| Formula | Symmetry | Case | Functional | Remark | Result | experiment |
|---|---|---|---|---|---|---|
| Mo4S3Se3Te2 | P3m1 | antimony substitutional on molybdenum (SbMo) (site 2 of 4), doped with 8.33% antimony | rev-vdW-DF2 | doubtful | total spin magnetic moment of the cell 0.114 Bohr magnetons; maximum local spin moment 0.040 Bohr magnetons | - |
| RuNi | P4/mmm | (101) surface, 10.6 Å film | BLYP | - | vacuum work function 4.5 eV | - |
| SnSSe | P3m1 | phosphorus substitutional on selenium (PSe) (site 2 of 3), 1-in-12 replacement | hybrid DFT (HSE06) | doubtful: the step to a band edge, which was taken from another method's bands, may not hold here | calculated HOMO-LUMO energy gap ΔEHL 0.000 eV | - |
| Pt5Pd2NiSi8 | Pm | - | DFT (r2SCAN) | - | ΔEf -0.6 eV per atom | - |
| auricupride (AuCu3) | - | - | DFT-PBE | - | N(E) within ~0.4 eV of EF 0.304 states/eV per atom | - |
| SnGe7 | Amm2 | neutral germanium vacancy defect (VGe) (site 2 of 5), 32-site supercell, μ_Sn at the Sn-rich limit | DFT-PBEsol | - | defect formation enthalpy ΔHf 1.6 eV | - |
| AlN | - | neutral aluminum-on-nitrogen antisite (AlN), supercell of 36 atoms | PBE+D3 | - | total spin magnetic moment of the cell 2 Bohr magnetons; maximum local spin moment 1.051 Bohr magnetons | - |
| GaAlNP | R3m | - | DFT-PBE | - | N(E) within ~0.2 eV of EF 0.152 states/eV per atom; average Fermi velocity 5.315 10⁵ m/s | - |
| Co2Pd | Immm | - | MEAM (force field) | - | average volume per atom 12 Å3/atom | - |
| Ge | - | - | GFN1-xTB (tight binding) | - | average volume per atom 24 Å3/atom | volume = 22.64 Å³/atom (298 K, diffraction) |
| PdNi | R-3m | (10-10) surface plane, 6.1 Å thick | DFT-PBEsol | - | specific surface energy 2.0 J/m^2 | - |
| HfO2 | P21212 | (010) surface, 7.7 Å film | optB88-vdW | - | specific surface energy 2.9 J/m^2 | - |
| MgAg2Al | Fm-3m | (110) surface plane, 9.2 Å thick | DFT-PBE | - | N(E) within ~0.2 eV of EF 0.349 states/eV per atom | - |
| Ge4Si | C2/m | (100) surface plane, slab thickness 5.7 Å, H-passivated | DFT-PBEsol | - | calculated direct gap Eg,dir 1.626 eV | Si0.2Ge0.8 (hexagonal (lonsdaleite, 2H) random alloy, P63/mmc): band gap = 0.57 eV (nanostructure, 4 K, photoluminescence) |
| α-Sn | - | - | DFT (r2SCAN) | - | N(E) within ~0.4 eV of EF 0.059 states/eV per atom | - |
| Fe3Co | Pmma | (100) surface plane, 4.0 Å thick | DFT-PBEsol | - | specific surface energy 2.7 J/m^2 | - |
| MgScGaO4 | R3m | (11-20) surface plane, 8.2 Å thick | DFT-PBEsol | - | mean nearest-neighbor separation 1.933 Å; height difference between the highest and lowest nuclei in the film 6.932 Å; minimum atomic pair distance r_min 1.830 Å | - |
| hexagonal Mn3Sn | P63/mmc | Al substituting for Sn, 1 in 6 | DFT-PBEsol | - | N(E) within ~0.4 eV of EF 1.337 states/eV per atom; spin polarisation near the Fermi level 29.55 %; total spin magnetic moment of the cell 30.05 Bohr magnetons; maximum local spin moment 1.688 Bohr magnetons | - |
| HfTa2C3 | P-3m1 | - | DFT (LDA) | - | N(E) within ~0.2 eV of EF 0.277 states/eV per atom | - |
| YAuSn | - | slab cut parallel to the (10-10) plane, slab thickness of about 8 Å | DFT-PBE | - | lattice parameter a 4.705 Å; lattice parameter b 7.465 Å; mean nearest-neighbor separation 2.879 Å; thickness t measured between outermost atomic centres 7.048 Å | - |
| GeSi3 | R3m | - | PET-OMat-S (machine-learned potential) | - | average volume per atom 21 Å3/atom | - |
| zinc-blende InSb | F-43m | (110) surface, 9.4 Å film | PBE+D3 | - | CBM depth below vacuum 3.6 eV | electron affinity = 4.59 eV (single crystal, (110) face, photoelectric threshold minus gap) |
| AgGaSbCl | R3m | (11-20) surface plane, 4.4 Å thick | PBE+rVV10L | - | ionization potential (IP) 5.5 eV | - |
| CdO | - | (001) film, about 12 Å thick, with Cu for the outermost Cd | DFT-PBE | - | N(E) within ~0.2 eV of EF 0.704 states/eV per atom | - |
| SnGeSeTe | Pm | - | rev-vdW-DF2 | - | average interlayer spacing 11.61 Å | - |
| SiC2 | P-3m1 | - | HSE06@PBE | - | calculated band gap Eg 0.9 eV | - |
| HfMoCN | P3m1 | - | DFT-PBEsol | - | N(E) within ~0.4 eV of EF 0.366 states/eV per atom | - |
| Y2Sc3InN6 | Pm | neutral yttrium vacancy defect (VY) (site 1 of 2), supercell of 36 atoms | DFT (r2SCAN) | - | total spin magnetic moment of the cell 1.028 Bohr magnetons; maximum local spin moment 0.146 Bohr magnetons | - |
| CuInPI | I212121 | zinc substitutional on copper (ZnCu), doped with 25% zinc | DFT-PBE | - | calculated HOMO-LUMO energy gap ΔEHL 0.000 eV | - |
| InGaAlSb3 | P3m1 | (11-20) surface, 4.4 Å film | DFT-PBEsol | - | CBM depth below vacuum 3.8 eV | - |
| BaCa5 | C2/m | (010) surface plane, 12.0 Å thick | DFT (r2SCAN) | - | N(E) within ~0.2 eV of EF 1.334 states/eV per atom | - |
| corundum-type Ga2O3 | - | (0001) surface plane, 13.5 Å thick | HSE06@PBE | - | calculated direct gap Eg,dir 4.557 eV | bulk Ga2O3 (corundum, R-3c): smallest direct gap = 5.32 eV |